DFT results

Within PET-OMAD-S (machine-learned potential), a selenium-for-tellurium substitution (4-fold site) in Rh3Te8 (R-3) (substitution level 1/24) is found to have a substitution energy of 0.14 eV.
Within SG4, Ga substituting for Si (3-fold site) in Hf3Cu4Si4 (C2/m) (1 in 12) is found to have a density of states within about 0.4 eV of the Fermi level of 0.381 states/eV per atom.
Within PBEsol, Ag7In3 (C2/m) is found to have a volume of 18.0 Å³ per atom.
Within r2SCAN, a zirconium-for-calcium substitution in cubic antiperovskite Ca3GeO (substitution level 1/21) is found to have a net spin moment of the cell of 1.926 μB and a largest spin moment on one atom of 0.815 μB.
Within TASK, a 2D sheet of Sn2NiF6 (P-3) (2-layer-thick film) is found to have a net magnetic moment of 0.22 μB per atom.
Within HSE06, the (110) surface of VRu2Zn (Fm-3m) (4.2 Å slab) (remark: doubtful: it includes the strain energy of another functional's geometry) is found to have a surface energy of 2.40 J/m².
The (110) surface of Ir3Se2Te4 (C2/m) (11.6 Å film) was studied in PBEsol, where its surface energy equals 1.26 J/m².
A neutral Sc vacancy (4-fold site) in Sc3Si2 (P4/mbm) (30-atom cell, Sc-rich) was studied in PBEsol, where its formation energy equals 2.49 eV.
Within evGW0@PBEsol, GaBP2 (Cmmm) is found to have a calculated band gap of 1.15 eV.
RuRh4 (C2/m) was studied in TM, where its density of states within about 0.4 eV of the Fermi level equals 1.233 states/eV per atom.
A selenium-for-nickel substitution in 2H-BaNiO3 (P63/mmc) (substitution level 1/6) was studied in HSE06, where its calculated widest gap near the Fermi level equals 2.535 eV, its calculated gap between filled and empty levels equals 2.535 eV, its net spin moment of the cell equals 2 μB and its largest spin moment on one atom equals 0.839 μB.
A phosphorus-for-oxygen substitution (site 2 of 3) in GeO2 (Ama2) (substitution level 1/24) was studied in PBEsol, where its calculated widest gap near the Fermi level equals 1.122 eV and its calculated gap between filled and empty levels equals 1.122 eV. In the lab, undoped GeO2 (rutile, P42/mnm) shows a band gap of 4.6 eV (single crystal, spectroscopic ellipsometry).
Within r2SCAN, the (11-20) surface of Nb2C (P-3m1) (7.8 Å slab) is found to have a surface energy of 3.15 J/m².
A 2D sheet of HfSn2S3Se3 (R3) (2-layer-thick film) was studied in rVV10, where its cleavage energy equals 0.37 J/m².
Within mBEEF, the (100) surface of Mg2Si (P4/nmm) (4.1 Å film) (remark: doubtful: it includes the strain energy of another functional's geometry) is found to have a surface energy of 0.62 J/m².
Within optB86b-vdW, a sodium-for-magnesium substitution (site 1 of 2) in β-MgMoO4 (substitution level 1/8) (remark: doubtful: it includes the strain energy of another functional's geometry) is found to have a substitution energy of 4.41 eV.